First-principles data

formula  space group  system  functional  result  experiment
Ca2GeO4  Pnma  -  r2SCAN  total magnetic moment per atom 0.00 Bohr magnetons per atom  -
Pt₃B₈S₁₄  No. 147  -  r2SCAN+rVV10  density ρ 4.50 g/cm³; E_hull (compound itself excluded from the hull) 31 meV/atom; energy of cohesion 4.93 eV/atom  -
ZnAl2GeN4  P-42m  temperature: 300, grain: 20  r2SCAN  phonon thermal conductivity along the c axis at 300 K from r2SCAN Boltzmann transport calculations 75.62 W/m·K  -
trititanium pentoxide (Ti₃O₅)  No. 12  spin-unpolarized  r2SCAN  density ρ 4.36 g/cm³; energy of cohesion 6.74 eV/atom; total DOS at the Fermi energy 0.358 per eV per atom  Ti3O5 (high-temperature monoclinic (anosovite-like), C2/m): density 4.11 g/cm³ (298 K, X-ray density, metastable at room temperature); Ti3O5 (monoclinic, C2/m): cohesive energy 6.5978 eV per atom (0 K)
V₂ZnC MAX phase  -  -  r2SCAN  charge-current spin polarization Pj (majority spin positive) 0.00 %; minimum directional plasma frequency 2.16 eV; maximum plasma frequency over all directions 2.24 eV; resistivity–mean free path product 25.2 10⁻¹⁶ Ω m²; best-axis resistivity scaling figure of merit ρ0 × λ 24.0 10⁻¹⁶ Ω m²; resistivity–mean free path product along the least favorable axis 28.2 10⁻¹⁶ Ω m²  -
Gd₂Fe₃Ni₇  No. 10  -  r2SCAN  bulk modulus B0 146 GPa  -
Mg₄B₆O₁₂Te  No. 217  -  fully quasi-harmonic phonons in HSE06 (with r2SCAN's k-mesh correction)  HSE06 fully quasi-harmonic mean linear CTE at 300 K 2.6 ppm/°C  -
CsSrI3  Cmcm  (001) surface  r2SCAN  surface formation energy 0.19 J/m²  -
CaHf₆TiCo₆PtSb₇As  No. 160  -  HSE06  lattice thermal conductivity along the a axis at 300 K from the Boltzmann transport equation with HSE06 8.75 W/m·K; lattice thermal conductivity along the b axis at 300 K from the Boltzmann transport equation with HSE06 8.75 W/m·K; HSE06 κph(300 K) along the crystallographic c axis from the Peierls–Boltzmann equation 2.19 W/m·K; mean free path above which phonons carry half of the heat at 300 K (Boltzmann transport, HSE06) 48.4 nm; mean phonon thermal conductivity κph at 300 K for isotopically pure material (Boltzmann transport, HSE06) 6.61 W/m·K; τ_4ph⁻¹/τ_tot⁻¹ for heat-carrying phonons at T = 300 K (HSE06, Boltzmann equation) 2.5 %  -
Tl2CdSnS4  I-42m  -  r2SCAN  volume 26.2 Å³ per atom  -
CsCu3S2  P-3m1  -  r2SCAN  volume 27.3 Å³ per atom  -
SnGe3S4  R3  -  HSEsol  calculated band gap 1.85 eV  Ge0.75Sn0.25S (Pnma): band gap 1.4 eV (nanostructure, diffuse reflectance)
Mg₂SbN  No. 10  -  G0W0@r2SCAN  G0W0 electron lifetime at 2 eV 12.6 fs; G₀W₀ IMFP for 2 eV electrons 12.5 nm; G₀W₀ IMFP for 5 eV electrons 2.9 nm; inelastic lifetime τ of 2 eV holes in the G0W0 approximation 14.9 fs; hot-hole inelastic mean free path λh at 2 eV from one-shot GW 7.2 nm  -
K₃SrO  No. 63  -  r2SCAN  calculated band gap 0.00 eV  -
Na₆BaSn₂O₆  No. 148  -  r2SCAN  formation enthalpy -1.57 eV/atom  -
Dy₁₂Pb₃SnB₄  No. 229  -  r2SCAN  formation enthalpy -0.56 eV/atom  -
IrZn2  I4/mmm  -  r2SCAN  elastic shear modulus 69 GPa; Young's modulus (Y) 183 GPa  -
FeGa3  P42/mnm  -  r2SCAN  total magnetic moment per atom 0.00 Bohr magnetons per atom  -
La3Cu3Bi4  I-43d  -  r2SCAN  volume 25.6 Å³ per atom  -
BaGeAs₂  No. 122  -  r2SCAN  density ρ 5.24 g/cm³; E_hull (compound itself excluded from the hull) 42 meV/atom; energy of cohesion 3.63 eV/atom  -
Hf₂TlC MAX phase  -  -  phonons alone in PBEsol, at 300 K  electron mean free path at 300 K 18.8 nm  -
K₂Cd₂Te₃  No. 92  -  HSE06  calculated Eg^dir 1.93 eV  K2Cd2Te3 (P21/c): band gap 1.93 eV (optical)
ordered Ge₀.₇₅Si₀.₂₅(101) surface  No. 122  -  r2SCAN  surface formation energy 1.25 J/m²  -
ordered Sr₀.₂₅Ca₀.₇₅Cl₂  No. 221  -  r2SCAN  density ρ 2.62 g/cm³; E_hull (compound itself excluded from the hull) 40 meV/atom; energy of cohesion 4.26 eV/atom  -